{"formula": "D03-ordered Fe3Al", "case": "Pt on the Fe site (Pt_Fe) (next to 4 Al and 4 Fe), doped with 16.7% platinum", "xc": "r²SCAN", "lattice constant a [Å]": 5.857, "mean dopant–neighbour distance over the 8 closest atoms [Å]": 2.571, "volumetric strain based on volume per atom [%]": 3.943}
{"formula": "monoclinic ScBi2S4Cl (010)", "sg": "C2/m", "case": "3.9 Å thick film", "xc": "HSE", "mean NN distance [Å]": 2.499, "separation of the film's two opposite outermost atomic planes [Å]": 2.929, "shortest interatomic distance d_min [Å]": 2.420}
{"formula": "LaZn3Ge", "sg": "Fmm2", "xc": "r²SCAN", "Debye temperature ΘD from the average sound velocity [K]": 342.3}
{"formula": "tetragonal Ag2SiAs2 (110)", "sg": "I-42d", "case": "7.2 Å thick film", "xc": "r2SCAN+D3(BJ)-ATM", "remark": "doubtful: it includes the strain energy of another functional's geometry", "surface energy [J m-2]": 0.70}
{"formula": "orthorhombic Ni5AsSe2", "sg": "Fmmm", "xc": "rev-vdW-DF2", "density of electronic states g(E) within roughly 0.4 eV on either side of the Fermi level [states/eV per atom]": 0.789}
{"formula": "PdSeO3", "case": "sheet", "xc": "HSE", "remark": "doubtful: it relaxed to a cell whose proportions differ from the given one's by over 8%", "electron affinity (EA) [eV]": 3.60}
{"formula": "trigonal PtAgF6", "sg": "P-31c", "xc": "r²SCAN", "lattice constant a [Å]": 5.058, "c [Å]": 9.801}
{"formula": "In2S2Se", "case": "Sb on the Se site (Sb_Se) in a sheet, doped with 11.1% antimony", "xc": "r²SCAN", "largest atomic spin magnetic moment [Bohr magnetons]": 0.314}
{"formula": "monoclinic Al2Ge2O7 (010)", "sg": "P2_1/c", "case": "4.8 Å thick film", "xc": "GGA-PBEsol", "electron affinity (EA) [eV]": 4.63}
{"formula": "CaLa5Au6", "sg": "Immm", "xc": "MS1", "remark": "doubtful: it includes the strain energy of another functional's geometry", "ΔEf [eV/atom]": -0.86}
{"formula": "triclinic In2NAs", "sg": "P1", "case": "neutral N vacancy (V_N) (site 2 of 3), 24-atom supercell, referenced to the pure elements", "xc": "r2SCAN+D3(BJ)", "E_form [eV]": 1.52}
{"formula": "RbScO2", "case": "slab cut parallel to the (110) plane, film thickness ~10 Å, plane indexed on the ordered lattice", "xc": "HISS", "valence band maximum below the vacuum level [eV]": 5.72}
{"formula": "monoclinic SnPtS3Se", "sg": "Cm", "xc": "HSE06+D3(BJ)", "theoretical widest band gap in the vicinity of the Fermi level [eV]": 1.298, "theoretical energy of the lowest unoccupied state relative to the highest occupied state [eV]": 1.298}
{"formula": "orthorhombic Ta3WS6Se2", "sg": "Imm2", "case": "P on the Se site (P_Se), site fraction 1/4", "xc": "HSE06+D3(BJ)", "density of electronic states g(E) within roughly 0.4 eV on either side of the Fermi level [states/eV per atom]": 0.327}
{"formula": "orthorhombic LaPt4Zn", "sg": "Cmmm", "case": "Cu on the Zn site (Cu_Zn), site fraction 1/6", "xc": "r2SCAN+SOC", "density of electronic states g(E) within roughly 0.4 eV on either side of the Fermi level [states/eV per atom]": 0.454}
{"formula": "orthorhombic La2CrFeB8", "sg": "Amm2", "xc": "GGA-PBEsol", "ΔEf [eV/atom]": -0.46}
{"formula": "V7Mo2", "sg": "C2/m", "case": "(100) surface, 13.5 Å film", "xc": "HISS", "work function [eV]": 3.65}
{"formula": "orthorhombic CuPS (010)", "sg": "Pnma", "case": "5.3 Å thick film", "xc": "GGA-PBEsol", "electron affinity (EA) [eV]": 3.80}
{"formula": "hexagonal SrHOBr (11-20)", "sg": "P6_3mc", "case": "4.1 Å thick film", "xc": "HISS", "electron affinity (EA) [eV]": 1.68}
{"formula": "cubic Mg2Sc6O", "sg": "Fm-3m", "xc": "r²SCAN", "lattice constant a [Å]": 9.096}
{"formula": "tetragonal Ir2Ni4GaSi", "sg": "P-4m2", "case": "Co on the Si site (Co_Si), site fraction 1/4", "xc": "GGA-PBEsol", "density of electronic states g(E) within roughly 0.4 eV on either side of the Fermi level [states/eV per atom]": 1.111, "spin polarization P close to the Fermi level [%]": -18.69, "net spin magnetisation per cell [Bohr magnetons]": 7.7, "largest atomic spin magnetic moment [Bohr magnetons]": 1.611}
{"formula": "monoclinic HfPt4S2Se8", "sg": "Cm", "case": "atomically thin sheet, 1L", "xc": "r2SCAN+D3(BJ)", "cleavage energy Ecl [J m-2]": 0.36}
{"formula": "SnSSe", "sg": "F-43m", "case": "Br substituting for S, 1 in 16", "xc": "HSE", "theoretical widest band gap in the vicinity of the Fermi level [eV]": 1.289, "theoretical energy of the lowest unoccupied state relative to the highest occupied state [eV]": 0.000, "experiment": "SnSSe (alloy, P-3m1): band gap = 1.59 eV (nanostructure, diffuse reflectance)"}
{"formula": "trigonal K3Cl2I (11-20)", "sg": "P-3m1", "case": "4.6 Å thick film", "xc": "r²SCAN", "valence band maximum below the vacuum level [eV]": 5.73}
{"formula": "CdI2-type NiO2", "case": "Ir on the Ni site (Ir_Ni), site fraction 1/9", "xc": "revTPSS", "net spin magnetisation per cell [Bohr magnetons]": 1.002, "largest atomic spin magnetic moment [Bohr magnetons]": 0.525}
{"formula": "tetragonal RuIrCu (001)", "sg": "P4/nmm", "case": "10.8 Å thick film", "xc": "r²SCAN", "work function [eV]": 5.22}
{"formula": "trigonal Ti6Sn2O (0001)", "sg": "P-3m1", "case": "9.4 Å thick film", "xc": "HSE", "remark": "doubtful: it includes the strain energy of another functional's geometry", "surface energy [J m-2]": 2.09}
{"formula": "trigonal HfMoN2", "sg": "P312", "case": "Bi on the Mo site (Bi_Mo) (site 3 of 3), site fraction 1/9", "xc": "r2SCAN+SOC", "density of electronic states g(E) within roughly 0.4 eV on either side of the Fermi level [states/eV per atom]": 0.318}
{"formula": "orthorhombic Cu2SnSSe2 (110)", "sg": "Cmc2_1", "case": "11.8 Å thick film", "xc": "r2SCAN+D3(BJ)-ATM", "valence band maximum below the vacuum level [eV]": 5.17}
{"formula": "orthorhombic SrCo2GeN (100)", "sg": "Cmcm", "case": "7.8 Å thick film", "xc": "r2SCAN+rVV10", "work function [eV]": 3.73}
{"formula": "orthorhombic TaPt", "sg": "Pmma", "case": "Fe on the Pt site (Fe_Pt), site fraction 1/16", "xc": "r²SCAN", "lattice constant a [Å]": 4.649, "length of lattice vector b [Å]": 2.783, "c [Å]": 4.974, "mean dopant–neighbour distance over the 12 closest atoms [Å]": 2.791, "volumetric strain based on volume per atom [%]": -0.643}
{"formula": "MgZn3SSe3", "sg": "P3m1", "case": "(11-20) surface, 7.9 Å film", "xc": "HSE", "theoretical lowest direct bandgap [eV]": 3.401}